vdW-DF2 gives a (101) slab of scandium zirconium selenide (ScZrSe) (about 10 Å thick (on the ordered crystal's own axes)) a work function of 3.0 eV.

HSE06 predicts that europium cobalt phosphide (EuCo2P2) (I4/mmm) has a calculated band gap of 0.0 eV. Measurements on it find a band gap of 0 eV (a metal, no gap).

PBEsol+DMFT predicts that a hafnium-on-aluminum substitution (HfAl) (12-fold site) in ε-Fe5Al8 (1 in 16) has a largest lasting moment of a d shell in the paramagnet of 1.255 μB and a largest instantaneous moment of a d shell of 2.048 μB.

r2SCAN gives a lithium-on-titanium substitution (LiTi) in MgAgAs-type TiPtGe (1 in 8) a lattice constant a of 5.952 Å, a mean distance from the doped site to its 4 nearest neighbours of 2.627 Å and a change in volume per atom of 0.082 %.

rVV10 predicts that a neutral selenium-on-sulfur antisite (SeS) (site 2 of 4) in Hf3TaS4Se4 (Cm) (24-atom cell, from the pure elements) has a defect formation energy of 0.7 eV.

PBEsol gives the (110) face of Mg-Hf-Ag compound Mg4HfAg5 (P4/mmm) (9.0 Å film) a work function of 4.0 eV.

MACE-MPA-0 (machine-learned potential) gives Co2Pt3NiCuAu (P-1) an energy of formation of 0.0 eV per atom.

PBEsol gives CaYPd5Ge2 (P4/mmm) a density of states within about 0.4 eV of the Fermi level of 0.480 states/eV per atom.